{"formula": "FeCo₂Ge", "sg": "P4/mmm", "case": "+0.8% isotropic strain within the (001) plane", "xc": "TM", "density of states within about 0.2 eV of the Fermi energy [states/eV per atom]": 0.454, "Fermi velocity averaged over the Fermi surface [10⁵ m/s]": 3.859, "spin polarization near the Fermi level [%]": -15.26, "maximum site-projected spin moment [μ_B]": 2.808}
{"formula": "NiRuCu3", "sg": "Imm2", "xc": "HSE06", "density of states within about 0.2 eV of the Fermi energy [states/eV per atom]": 0.509}
{"formula": "NdCuIn₃", "sg": "I4mm", "xc": "r²SCAN", "net spin moment [μB per atom]": 0.7}
{"formula": "Nb₄MoGa", "sg": "P4/mcc", "case": "with the lattice vectors of Hf₄MoGa", "xc": "GGA-PBEsol", "density of states within about 0.4 eV of the Fermi energy [states/eV per atom]": 1.222}
{"formula": "Pd₂In₃", "sg": "P-3m1", "case": "(0001)-plane biaxial strain: +2.4%, cell clamped out of plane", "xc": "r²SCAN", "mean NN distance [Å]": 2.783, "shortest center-to-vertex distance in the Pd coordination polyhedron [Å]": 2.774, "longest Pd bond length in the first coordination shell [Å]": 3.153}
{"formula": "Ag₂Zn₂AlGaS₆", "sg": "P1", "xc": "GGA-PBEsol", "remark": "doubtful", "average ε∞": 6.671, "long-wavelength refractive index n∞ averaged over polarisation directions": 2.583}
{"formula": "UNi₂P₂", "sg": "P4/nmm", "xc": "MACE-MPA-0 (machine-learned potential)", "E_f [eV per atom]": -0.8}
{"formula": "CaLa2PbO6", "sg": "R-3", "case": "on the lattice of CaLa2GeO6", "xc": "HSE06", "mean NN distance [Å]": 2.119, "mean bond length between the Pb site and its 6 nearest neighbours [Å]": 2.073}
{"formula": "Pt₅Ni₄Co", "sg": "P4/mmm", "case": "shear strain of +3.6% between the [110] and [001] directions", "xc": "GGA-PBEsol", "mean NN distance [Å]": 2.559, "shortest center-to-vertex distance in the Pt coordination polyhedron [Å]": 2.554, "longest Pt bond length in the first coordination shell [Å]": 2.676}
{"formula": "C₈H₇BrO₂Ru", "sg": "P-1", "xc": "HSE06+D3(BJ)", "remark": "doubtful", "CBM effective mass [mₑ]": 2.48}
{"formula": "Ag₄Bi", "sg": "C2/m", "xc": "GGA-PBEsol", "softest optical mode frequency at q = 0 (negative if unstable) [1/cm]": 63.24}
{"formula": "Al₇P₆Sb", "sg": "Cm", "case": "ε = +1.5% along [010], all other strain components zero", "xc": "GGA-PBEsol", "mh* (harmonic average over directions) [mₑ]": 0.358, "elastic strain energy [meV/atom]": 2.107, "tension-positive uniaxial stress [GPa]": 2.136}
{"formula": "TiMoCo", "sg": "P3m1", "xc": "GGA-PBEsol", "net spin moment [μB per atom]": 0.1}
{"formula": "rhombohedral potassium metaniobate", "sg": "R3m", "xc": "GGA-PBEsol", "volume [Å³/atom]": 13, "expt.": "KNbO3 (P4mm): volume 12.98 Å³/atom (diffraction)"}
{"formula": "Pd₂PtZn₂O₈", "sg": "C2/m", "xc": "AM05", "calculated Eg [eV]": 0.9}
{"formula": "NbMo₂O₈", "sg": "P-3m1", "case": "with the lattice vectors of CrMo₂O₈", "xc": "PBEsol+DMFT", "calculated Eg [eV]": 0.0}
{"formula": "carbon diselenide", "sg": "Pa-3", "case": "0.5 GPa", "xc": "HSEsol", "calculated Eg [eV]": 3.0}
{"formula": "CoPt7", "sg": "Fm-3m", "xc": "GGA-PBEsol", "remark": "doubtful", "density of states within about 0.2 eV of the Fermi energy [states/eV per atom]": 1.450}
{"formula": "Hf₄Fe₃Co", "sg": "Pmmm", "xc": "SevenNet-l3i5 (machine-learned potential)", "G_VRH [GPa]": 37.36, "Young's modulus (Voigt–Reuss–Hill average) [GPa]": 104.5, "Hill-averaged Poisson ratio": 0.399, "longitudinal sound velocity vl (polycrystalline) [km s⁻¹]": 4.205, "transverse acoustic velocity vT in polycrystalline form [km s⁻¹]": 1.721, "Debye temperature from elastic constants [K]": 232.7}
{"formula": "cadmium tin diarsenide", "sg": "Ama2", "xc": "r²SCAN", "unit-cell edge length a [Å]": 8.692, "b-axis length [Å]": 8.669, "length of lattice vector c [Å]": 12.13, "volumetric mass density [g/cm^3]": 5.536, "mean NN distance [Å]": 2.609, "expt.": "CdSnAs2 (chalcopyrite, I-42d): density 5.72 g/cm³"}
{"formula": "U₂Co₃Si", "sg": "P6₃/mmc", "case": "+2.4% isotropic strain within the (0001) plane", "xc": "r²SCAN", "net spin moment [μB per atom]": 0.4}
{"formula": "Cu₃IrGa₈", "sg": "Pm-3m", "xc": "HSE06", "remark": "doubtful", "density of states within about 0.4 eV of the Fermi energy [states/eV per atom]": 0.326}
{"formula": "TaCo2", "sg": "Fd-3m", "xc": "r²SCAN", "remark": "doubtful: it includes the strain energy of another functional's geometry", "E_f [eV per atom]": -0.1}
{"formula": "bismuth monotelluride", "sg": "F-43m", "xc": "OFR2", "volume [Å³/atom]": 45, "expt.": "BiTe (P-3m1): volume 33.94 Å³/atom (diffraction)"}